First-principles data

Within HSE06, ordered Hf$_{0.5}$Zr$_{0.5}$Ni$_2$Al in P-6m2 is found to have a formation energy per atom of -0.67 eV per atom. Within HSE06, ZnZrTa intermetallic in Cmme is found to have a calculated electronic band gap of 0.00 eV. Within r²SCAN, ordered Ba$_{0.5}$Sr$_{0.5}$PbO$_3$ in I-42m is found to have a volume of 15.3 Å³/atom. Within HSE06, ordered CdS$_{0.25}$Se$_{0.5}$Te$_{0.25}$ in I-42m is found to have a CBM effective mass of 0.12 m0. Within OFR2, Sb$_2$Se$_2$Te in R3m (uniaxial strain ε = -3% along [0001]) is found to have a calculated minimum direct energy gap of 0.352 eV. OII-HfO$_2$ (biaxial ε$_∥$ = -2.4%, (001) plane) was studied in r²SCAN, where its E$_{strain}$ equals 17.38 meV per atom and its average in-plane stress (tensile positive) equals -12.19 GPa. Within HSE06, FeCo2Ga in Fm-3m (+1.6% biaxial strain in the (001) plane) is found to have a net spin moment of 1.54 μ_B/atom. In the lab, unstrained FeCo2Ga (Fm-3m) shows a saturation moment per atom of 1.26 μB. ordered In$_{0.8}$Ga$_{0.2}$As$_{0.2}$Sb$_{0.8}$ in Imm2 was studied in r²SCAN, where its volume equals 32.5 Å³/atom. Within LDA, SeTe$_2$Zr$_3$ in R32 is found to have a volume of 21.7 Å³/atom. ordered Ba$_{0.5}$Ca$_{0.5}$NiSi in P4mm was studied in HISS+SOC, where its electronic DOS in a window of about ±0.4 eV centered on the Fermi energy equals 0.491 states/eV per atom. NbVB$_4$ (niobium vanadium boride) in Pmmm (superlattice, 1/1 stacking) was studied in PBEsol, where its polycrystalline longitudinal sound velocity equals 9.949 km/s, its transverse elastic wave velocity in the polycrystal equals 6.146 km/s and its Debye temperature from elastic constants equals 991.0 K. Within PET-OMat-S (machine-learned potential), Be$_3$Se$_3$TeZn in Pm is found to have a volume of 20.2 Å³/atom. BiSeCl in P21/m was studied in rVV10, where its volume equals 30.3 Å³/atom. Cs2LiInF6 in P-3m1 (+2.25% shear strain between [11-20] and [0001]) was studied in DD-r2SCANH, where its calculated minimum direct energy gap equals 11.21 eV. Within HSE06, Hf3Se2 in I4/mmm is found to have an electronic DOS in a window of about ±0.2 eV centered on the Fermi energy of 0.249 states/eV per atom. Within optB88-vdW, Ag$_3$Bi intermetallic in Pmmn is found to have an electronic DOS in a window of about ±0.2 eV centered on the Fermi energy of 0.340 states/eV per atom. Within LDA, SeTe$_2$ in P6$_3$mc (at 3 gigapascals) (remark: without LO-TO splitting) is found to have an ω$_{max}$(Γ) of 209 1/cm. Within r²SCAN, Sr$_2$CaIn$_2$As$_4$ (strontium calcium indium arsenide) in C2/m is found to have a harmonic mean of the directional hole effective masses of 0.396 m0 and a highest zone-center phonon frequency of the computed cell of 229.3 1/cm. Within PET-MAD-S 1.6 (machine-learned potential), FrPtH$_2$ (francium platinum hydride) in Cmcm is found to have a volume of 24.4 Å³/atom. Within optPBE-vdW, AlMo$_5$ intermetallic in Cmmm is found to have an electronic DOS in a window of about ±0.2 eV centered on the Fermi energy of 0.673 states/eV per atom. LiBeAs (lithium beryllium arsenide) in P4/nmm (biaxial ε$_∥$ = +3%, (100) plane) was studied in PBEsol, where its volume equals 15.0 Å³/atom. When unstrained LiBeAs (P4/nmm) is measured, the volume is 14.57 Å³/atom (diffraction). TiWCoCu intermetallic in Pmmm (+2% axial strain along [001] at fixed cross-section) was studied in r²SCAN, where its average nearest-neighbor distance equals 2.588 angstrom, its shortest center-to-vertex distance in the Ti coordination polyhedron equals 2.588 angstrom and its distance from Ti to its farthest first-shell neighbor equals 2.748 angstrom. Within HSE06+BSE, Mg$_6$CdO$_7$ (magnesium cadmium oxide) in Immm is found to have an E$_b$ (lowest direct exciton) of 0.744 eV and a BSE refractive index at 589 nm of 1.845. Within optB86b-vdW, ordered PtS$_{0.6}$SeTe$_{0.4}$ in P3m1 (at 8 gigapascals) is found to have an electronic DOS in a window of about ±0.4 eV centered on the Fermi energy of 0.295 states/eV per atom. Within r²SCAN, RbCuO$_2$ (rubidium copper oxide) in Cmcm (remark: doubtful) is found to have a lattice thermal conductivity (κ$_{xx}$ + κ$_{yy}$ + κ$_{zz}$)/3 at 300 K of 5.575 W/(m·K) and a mean κ$_{lat}$ of the monoisotopic crystal at T = 300 K of 5.635 W/(m·K). Within r²SCAN, HfAuCu$_4$ intermetallic in F-43m is found to have an electronic DOS in a window of about ±0.2 eV centered on the Fermi energy of 0.492 states/eV per atom. Within rVV10, Hg3GeSe4 in C2 is found to have an average distance from the Se site to its first coordination shell of 2.432 angstrom. Within r2SCAN+rVV10+SOC, BrCl$_4$IK$_2$Th in Cm is found to have a formation energy per atom of -2.29 eV per atom. LiRh$_2$Al intermetallic in Fm-3m was studied in PBEsol, where its volume equals 12.5 Å³/atom. Within PBEsol, Ca$_3$YLu$_2$Ir$_6$ intermetallic in Cmmm is found to have a volume of 18.8 Å³/atom. Within HSE06+D3(BJ), TaSe2 in R-3m (+3.38% shear strain between [1-100] and [11-20]) (remark: without LO-TO splitting) is found to have an ω$_{max}$(Γ) of 289 1/cm. Within PET-MAD-S 1.6 (machine-learned potential), ScPtZn in P-62m is found to have a volume of 17.2 Å³/atom.